Calculated properties

Mo2TiS5Se (space group Cm) by rVV10 (remark: without LO-TO splitting) -> ω_max(Γ) 428 cm-1
K2GaBiO4 (space group P2/m) by r²SCAN -> formation energy -1.54 eV per atom
rock-salt ZrN, (111)-plane biaxial strain: -3% by PBEsol -> electronic DOS in a window of about ±0.2 eV centered on the Fermi energy 0.307 states/eV per atom, ⟨vF⟩ 10.18 10⁵ m/s, direction-averaged Drude plasma frequency 8.789 eV, in-plane Drude plasma frequency 8.859 eV, unscreened plasma frequency along c 8.648 eV, product of resistivity and electron mean free path, averaged over directions 6.863 10⁻¹⁶ Ω m²; vs measured: ZrN (Fm-3m): plasma energy = 7.35 eV (film, 295 K, Drude-Lorentz fit to published optical spectra), plasma energy = 7.66 eV (film, 295 K, Drude-Lorentz fit to published optical spectra)
Ba6S5Te (space group C2/m) by PET-MAD-S 1.6 (machine-learned potential) -> Voigt–Reuss–Hill shear modulus 24.49 GPa, E_VRH 61.43 GPa, Voigt-Reuss-Hill Poisson ratio ν_VRH 0.254, isotropic aggregate VP 4.092 km/s, vt (polycrystal) 2.349 km/s, Debye temperature ΘD from the average sound velocity 238.2 K
half-Heusler TiPtGe, (001)-plane biaxial strain: +1.6% by PBEsol -> E_strained − E_unstrained 4.873 meV per atom, ⟨σ∥⟩ (tension positive) 3.016 GPa
NaCaMgInBr6 (space group R3, rhombohedral) by PBEsol -> stiffness matrix element C13 18.94 GPa, stiffness matrix element C33 29.40 GPa, stiffness matrix element C44 11.32 GPa, Voigt-Reuss-Hill Poisson ratio ν_VRH 0.339, isotropic aggregate VP 3.128 km/s, vt (polycrystal) 1.544 km/s
B1 TiC, uniaxial strain ε = +0.75% along [001] by GFN1-xTB (tight binding) (remark: without LO-TO splitting) -> ω_max(Γ) 386 cm-1
Cd2InAl3O8 (space group R-3m, rhombohedral), lattice parameters set to Zn2InAl3O8 values by HSE06 -> computed band gap 4.11 eV
HfSnO4 (space group Cmmm, orthorhombic), (001)-plane biaxial strain: -3% by LDA (VWN) -> computed direct band gap 2.482 eV
BaV2F6 (space group P-31m) by SevenNet-l3i5 (machine-learned potential) (remark: not the ground state) -> Voigt–Reuss–Hill shear modulus 19.58 GPa, E_VRH 53.11 GPa, stiffness matrix element C11 83.42 GPa, stiffness matrix element C12 49.22 GPa, stiffness matrix element C13 50.72 GPa, stiffness matrix element C33 85.65 GPa
RbTcF6 (space group Fm-3m, cubic), (110)-plane biaxial strain: +2% by PBEsol (remark: doubtful: the average over energy may be far from the value at the Fermi level itself, and can even change the other way) -> electronic DOS in a window of about ±0.2 eV centered on the Fermi energy 2.073 states/eV per atom
h-BN by r2SCAN+rVV10 -> cell length a 2.502 Å, c lattice constant 6.461 Å, calculated density 2.352 g/cm^3, mean nearest-neighbour (NN) spacing 1.445 Å, shortest N–neighbor distance in the first coordination shell 1.445 Å, longest N–neighbour distance in the first coordination sphere 1.445 Å; vs measured: a = 2.504, c = 6.674 Å (hexagonal, graphite-like), density = 2.27 g/cm³ (hexagonal, theoretical density)